Calculated properties

Compound, Space group, System, Method, Remark, Result, measured
MoSi2-type Hf2Cu, -, (001) in-plane biaxial strain of +0.8%, SevenNet-l3i5 (machine-learned potential), -, energy relative to the unstrained structure 0.900 meV/atom; average in-plane stress (tensile positive) 0.958 GPa, -
Bi4Sb2S9, -, 2D sheet, GGA-PBEsol, doubtful, hole effective mass mh* harmonically averaged over directions 1.154 m_0, -
half-Heusler LuNiSb, -, -, GGA-PBEsol, -, lattice constant a 6.184 Å; volumetric mass density 9.983 g cm⁻³; average nearest-neighbor distance 2.678 Å, a = 6.219 Å (diffraction)
InGa2AlO6, R3, (0001) in-plane biaxial strain of +1%, mBJ, -, electron effective mass m* 0.32 m_0, -
CuSnO2, P4/nmm, -, rev-vdW-DF2, -, volumetric mass density 6.050 g cm⁻³; average nearest-neighbor distance 2.025 Å; lattice constant a 3.825 Å; c 8.040 Å; average distance from the Cu site to its 4 nearest neighbors 1.953 Å, -
In2SeS, P-6m2, -, SevenNet-l3i5+D3(BJ) (machine-learned potential), without LO-TO splitting, ω_max(Γ) 274 1/cm, -
BaSrZr2O6, Amm2, uniaxial strain ε = +1.5% along [010], PBE0@PBE, -, calculated smallest valence-to-conduction band gap at the same k-point 6.118 eV, -
MnMoN2, P-6m2, -, MACE-MPA-0 (machine-learned potential), not the ground state; without LO-TO splitting, ω_max(Γ) 525 1/cm, -
Ga2B2N3As, Pmm2, -, rSCAN, -, electronic DOS in a window of about ±0.2 eV centered on the Fermi energy 0.154 states/eV per atom, -
HgZn4Se4Te, Imm2, (001) in-plane biaxial strain of +1.2%, PBEsol+D3, -, electron effective mass m* 0.07 m_0, -
InMn2AlSn2, P4mm, spins antiparallel between neighbouring (100) planes, LDA, -, calculated Eg 0.0 eV, -
GaS, P-6m2, (0001) in-plane biaxial strain of +1.5%, PBE+D3(BJ), -, strain component in the direction normal to (0001) -0.963 %, -
Zn6SSe5, R3, -, r²SCAN, -, atomic volume 22 Å^3/atom, -
TaWC2, P4/mmm, (100) in-plane biaxial strain of +3.6%, LAK, -, calculated Eg 0.0 eV, -
Ba2YInSe5, Cmc21, -, r²SCAN, -, electron effective mass m* 0.24 m_0, -
Sc2O3, R-3c, "-3% uniaxial strain along [1-100], other dimensions held", PET-OMat-S (machine-learned potential), -, lowest zone-center optical phonon frequency (negative if imaginary) 198.4 1/cm, -
wurtzite CdS, P63mc, (0001) in-plane biaxial strain of +0.75%, HSE, -, calculated smallest valence-to-conduction band gap at the same k-point 2.131 eV, "unstrained CdS (hexagonal, P63mc): band gap 2.42 eV"
NbZr3C2Ge2, Cmm2, -, r²SCAN, -, volumetric mass density 5.490 g cm⁻³; average nearest-neighbor distance 2.207 Å; lattice constant a 7.116 Å; b 7.144 Å; c 6.377 Å; average distance from the Nb site to its 4 nearest neighbors 2.329 Å, -
KMn2Nb3O10, P4/mmm, -, PBE+U, -, total magnetic moment per atom 0.6 Bohr magnetons per atom, -
NiCu3, R-3m, -1% biaxial strain in the (0001) plane, GGA-PBEsol, -, lattice constant a 2.470 Å; c 24.75 Å; volumetric mass density 9.496 g cm⁻³; average nearest-neighbor distance 2.470 Å; shortest Ni nearest-neighbour distance 2.470 Å; longest Ni bond length in the first coordination shell 2.484 Å, -
TiTaWCo9, P4mm, -, GGA-PBEsol, -, calculated Eg 0.0 eV, -
WMoSe4, P-6m2, -, rVV10, -, lattice constant a 3.354 Å; c 13.15 Å; volumetric mass density 7.720 g cm⁻³; average nearest-neighbor distance 2.571 Å, -
Na4SnS4, P-421c, -, r²SCAN, -, electron effective mass m* 0.36 m_0, -
rock-salt GeSe, Fm-3m, -, LDA, -, atomic volume 21 Å^3/atom, GeSe (Pnma): volume 22.57 Å³/atom (diffraction)
K, Im-3m, -, rev-vdW-DF2, -, incompressibility 4 GPa, "bulk modulus 3.2 GPa (bcc, 298 K)"
trigonal LiNbO3, -, "(10-10) biaxial strain, ε∥ = +2.4%, ε⊥ = 0", HSE06@PBE, -, calculated Eg 5.3 eV, unstrained LiNbO3 (R3c): band gap 4.0 eV (approximate)
Mg5Au, R32, -, LDA, -, ΔHf -0.2 eV per atom, -
rocksalt ScN, -, -, revPBE, without LO-TO splitting, ω_max(Γ) 276 1/cm, "ScN (Fm-3m): highest zone-centre phonon 340.7 cm⁻¹ (film, spectroscopic ellipsometry)"
Cr3Co3O8, R-3m, -, PBE+U, -, ΔHf -1.9 eV per atom, -
YVAl6, Fmm2, -, r²SCAN, -, electronic DOS in a window of about ±0.4 eV centered on the Fermi energy 0.370 states/eV per atom, -
HAuO2, Pmn21, under an applied pressure of 10 GPa, GGA-PBE, -, atomic volume 10 Å^3/atom, -
LiBiBr4, R-3m, -, PBE+D3(BJ), -, atomic volume 27 Å^3/atom, -